First-principles data

Q: What does HSE06 hybrid DFT give for the (100) surface of Pb2AuI7 (space group P-1) (12.9 Å film)?
A: The theoretical minimum vertical band gap is 1.755 eV.

Q: What does TM give for ordered GaP0.4As0.4Sb0.2 (space group C2)?
A: The theoretical minimum vertical band gap is 1.157 eV.

Task: estimate the HISS+SOC result for double perovskite Ca2MgWO6.
Answer: theoretical minimum vertical band gap 5.685 eV

Task: estimate the HISS result for a (010) slab of In5 N2 P3 (space group Cm) (t_film = 5.8 Å).
Answer: theoretical minimum vertical band gap 1.871 eV

Q: What does PBEsol+D3 give for a slab cut parallel to the (100) plane of Cd2 Hg1 Te3 (t_film ≈ 14 Å, surface ∥ parent {11-20}_hex, S replacing the outermost Te)?
A: The theoretical minimum vertical band gap is 1.098 eV.

Q: What does GW (G0W0@r2SCAN) give for O4 Si1 Sr2 (space group Fddd)?
A: The theoretical minimum vertical band gap is 6.378 eV.

Task: estimate the HISS result for a (001) slab of Cs1 Se3 Te1 (space group P21/c) (t_film = 19.6 Å).
Answer: theoretical minimum vertical band gap 1.779 eV

Task: estimate the r2SCAN meta-GGA result for C1 K1 N6 O2 (space group P-1).
Answer: theoretical minimum vertical band gap 3.216 eV

Q: What does r2SCAN meta-GGA give for a (101) film of BaCaAsF (about 8 Å thick (on the ordered crystal's own axes), with Pb for the outermost Ca)?
A: The theoretical minimum vertical band gap is 1.246 eV.

Task: estimate the HSE06 hybrid DFT result for the (100) surface of AgCuAl2Se4 (space group I-42m) (14.0 Å film).
Answer: theoretical minimum vertical band gap 1.556 eV

Task: estimate the HSE06 hybrid DFT result for the (110) surface of LiTlSe2 (space group I-42d) (10.5 Å film).
Answer: theoretical minimum vertical band gap 2.063 eV

Task: estimate the HISS result for Be3ZnO4 (space group I-42m).
Answer: theoretical minimum vertical band gap 7.506 eV

Task: estimate the HSE06 hybrid DFT result for a (100) slab of O4 Si1 Ti1 (space group P-421m) (t_film = 4.4 Å).
Answer: theoretical minimum vertical band gap 5.066 eV

Task: estimate the DFT-LDA result for a 2D sheet of Ga1 Ge1 Sb1 Se1 (space group P3m1) (2L).
Answer: theoretical minimum vertical band gap 0.371 eV

Task: estimate the HSE06 hybrid DFT result for a (001) slab of Mg1 O4 Ru1 (space group P21/c) (t_film = 5.0 Å).
Answer: theoretical minimum vertical band gap 1.395 eV

Q: What does HSE06+D3(BJ) give for HfZr3S8 (space group P2/m)?
A: The theoretical minimum vertical band gap is 1.843 eV and the hole effective mass mh* harmonically averaged over directions is 0.762 m0.

Q: What does HSE06 hybrid DFT give for Mg3 O8 V2 (space group R-3m)?
A: The theoretical minimum vertical band gap is 5.157 eV.
In the lab, Mg3 O8 V2 (Cmce) shows an optical gap of 3.85 eV (fundamental absorption boundary, optical absorption).

Q: What does r2SCAN+D3(BJ) give for alpha-UO3 (space group P-3m1)?
A: The theoretical minimum vertical band gap is 2.230 eV.
As measured, UO3 (P21) has a band gap of 2.17 eV (experimental value quoted from Idriss).

Q: What does HSE06 hybrid DFT give for a (010) slab of ordered Cd0.8Hg0.2S0.6Te0.4 (space group Cm) (t_film = 6.5 Å)?
A: The theoretical minimum vertical band gap is 2.269 eV.

Task: estimate the HSE06 hybrid DFT result for a (100) slab of Au1 Br4 Fr5 (space group I4/mmm) (t_film = 10.3 Å).
Answer: theoretical minimum vertical band gap 3.178 eV

Q: What does HSE06 hybrid DFT give for the (100) surface of YSc2N3 (space group Pmmn) (6.5 Å film)?
A: The theoretical minimum vertical band gap is 1.965 eV.

Q: What does HSE06 hybrid DFT give for a (010) slab of F1 O7 Ta3 (space group Cmmm) (t_film = 16.0 Å)?
A: The theoretical minimum vertical band gap is 4.125 eV.

Task: estimate the DFT (PBEsol) result for a (010) slab of As1 Ga1 In2 P2 (space group Cm) (t_film = 4.1 Å).
Answer: theoretical minimum vertical band gap 1.726 eV

Q: What does HSE12 give for O3 Sr1 (space group Aea2)?
A: The theoretical minimum vertical band gap is 5.152 eV and the hole effective mass mh* harmonically averaged over directions is 2.038 m0.